Simulation summary

| compound | space group | case | experiment | theory | remark | result |
|---|---|---|---|---|---|---|
| Au8Sn intermetallic | I4/mmm, tetragonal | - | - | HSE12s | - | calculated band gap 0.00 eV |
| BaLaNO | Pca21 | (100) surface, 11.1 Å film | - | r²SCAN+D3(BJ) | - | surface energy 0.77 J/m2 |
| Ag2ClF2 | Fddd, orthorhombic | Te_Cl defect, sublattice concentration 1/6 | - | DFT-PBEsol | - | substitution energy 0.67 eV |
| CoPt4Ni | P4/mmm | - | - | PET-OMat-S (machine-learned potential) | - | energy of formation -0.09 eV/atom |
| Ta2Pt9Al intermetallic | P4/mmm, tetragonal | Ti_Ta defect, sublattice concentration 1/4 | - | AM05 | - | density of states within about 0.4 eV of the Fermi level 0.601 states/eV per atom |
| W4Ni3 intermetallic | Cm, monoclinic | (010)-oriented surface, 4.0-Å-thick slab | - | DFT-r2SCAN | doubtful: the cell's symmetry or starting geometry may have kept it from a lower structure | surface energy 2.77 J/m2 |
| (100)-oriented MgRb2Cl2Br2 surface | I4/mmm, tetragonal | 10.0-Å-thick slab | - | DFT-PBEsol | - | surface energy 0.21 J/m2 |
| Fr2TlRhF6 | Fm-3m | - | - | DFT-r2SCAN | - | calculated widest gap near the Fermi level 2.517 eV; calculated gap between filled and empty levels 2.517 eV |
| AlIn2PSb2 | Cm, monoclinic | neutral P_Al defect (next to 2 P and 2 Sb), 36-atom simulation cell, with respect to the elemental phases | - | DFT-r2SCAN | - | defect formation energy 2.12 eV |
| isoferroplatinum (Pt3Fe) | - | - | volume 14.42 Å³/atom (diffraction) | GAM | - | volume 15.2 Å³/atom |
| yttrium rhodium silicide (Y2RhSi2) | C2/m, monoclinic | (010)-oriented surface, 6.3-Å-thick slab | - | DFT-PBEsol | - | work function 3.76 eV |
| thallium copper hafnium selenide (Tl2Cu2HfSe4) | C2/m, monoclinic | (010)-oriented surface, 7.7-Å-thick slab | - | DFT-r2SCAN | - | electron affinity 3.94 eV |
| magnesium silver fluoride (Mg2AgF5) | Cmcm, orthorhombic | neutral O_i defect, 48-atom supercell | - | WC | - | net spin moment of the cell 2 μB; largest spin moment on one atom 1.194 μB |
| MgRh2Zn2 intermetallic | P4/mbm, tetragonal | (100)-oriented surface, 3.4-Å-thick slab | - | DFT-PBEsol | - | calculated band gap 0.00 eV |
| MgZr3Ti2 intermetallic | P4/mmm, tetragonal | Mn_Mg defect, sublattice concentration 1/4 | - | DFT-HSE06 | - | density of states within about 0.4 eV of the Fermi level 0.852 states/eV per atom; spin polarisation near the Fermi level -0.24 %; net spin moment of the cell 3.977 μB; largest spin moment on one atom 4.600 μB |
| TiRuFeAl | F-43m | (110) surface, 6.3 Å film | - | DFT-PBEsol | - | mean distance to the nearest neighbour 2.487 Å; distance between the film's outermost nuclei 4.365 Å; shortest distance between two atoms 2.467 Å |
| Mo2Se3Te | Imm2 | Bi substituting for Mo (site 2 of 3), 12.5% Bi | - | r²SCAN+rVV10 | - | lattice constant a 3.477 Å; lattice constant b 26.54 Å; lattice constant c 6.018 Å; mean distance from the doped site to its 6 nearest neighbours 2.770 Å; change in volume per atom 4.875 % |
| MgSbSe2I | C2/m | - | - | PET-OMat-S (machine-learned potential) | without LO-TO splitting | top optical phonon 254 cm-1 |
| Ti3CN2 | P2_1/m, monoclinic | Cl_C defect, sublattice concentration 1/4 | - | DFT-r2SCAN | - | lattice constant a 4.336 Å; lattice constant b 4.330 Å; lattice constant c 6.836 Å; mean distance from the doped site to its 6 nearest neighbours 2.380 Å; change in volume per atom 4.718 % |
| HgMg3O2S2 | C2, monoclinic | - | - | DFT-HSE06 | - | calculated band gap 2.31 eV |
| Ba4PI5 | C2/m | - | - | PET-OMAD-S (machine-learned potential) | - | energy of formation -1.73 eV/atom |
| strontium lanthanum palladium arsenide (SrLaPd2As2) | P-3m1, trigonal | Ba_Sr defect, sublattice concentration 1/4 | - | DFT-r2SCAN | - | density of states within about 0.4 eV of the Fermi level 0.307 states/eV per atom |
| B2 AlPd | Pm-3m, cubic | Hg_Al defect, sublattice concentration 1/16 | - | DFT-r2SCAN | - | lattice constant a 3.069 Å; mean distance from the doped site to its 8 nearest neighbours 2.788 Å; change in volume per atom 1.669 % |
| ScPd2Ga | P63/mmc | (10-10) surface, 11.1 Å film | - | mBEEF | - | work function 3.77 eV |
| EuAl3B4O12 | R32 | - | - | BEEF-vdW | - | density of states within about 0.4 eV of the Fermi level 0.430 states/eV per atom; spin polarisation near the Fermi level 77.98 %; largest spin moment on one atom 6.075 μB |
| yttrium iron fluoride (YFeF6) | Fm-3m, cubic | (001)-oriented surface, 8.2-Å-thick slab | - | DFT-PBEsol | - | net moment 0.62 μB/atom |
| Hf5In2 intermetallic | P-1, triclinic | Pb_In defect, sublattice concentration 1/8 | - | SG4 | - | density of states within about 0.4 eV of the Fermi level 0.897 states/eV per atom |
| Zr2Te3Se | Cm, monoclinic | - | - | DFT-r2SCAN | - | longitudinal speed of sound in a polycrystal 3.634 km/s; transverse speed of sound in a polycrystal 2.072 km/s; elastic Debye temperature 231.5 K |
| indium gallium arsenide (In5Ga3As8) | Pm, monoclinic | Te_As defect (site 4 of 8), sublattice concentration 1/16 | - | DFT-PBEsol | - | calculated gap between filled and empty levels 0.000 eV |
| Ge7Si3 | Cm, monoclinic | Al_Si defect (site 1 of 3), sublattice concentration 1/9 | - | DFT-PBEsol | - | calculated widest gap near the Fermi level 0.381 eV; calculated gap between filled and empty levels 0.000 eV |
| strontium ruthenium silicide (SrRuSi2) | - | (010)-cut slab, around 8 Å in thickness, indices relative to the ordered structure's axes, outermost Ru exchanged for Os | - | DFT-PBEsol | - | mean distance to the nearest neighbour 2.548 Å; height between the outermost atoms 6.522 Å; distance from a replaced site to the nearest atom of the rest of the film 2.306 Å |
| Mn2CaNAs | Cmcm, orthorhombic | - | - | r²SCAN+rVV10 | - | largest spin moment on one atom 3.259 μB |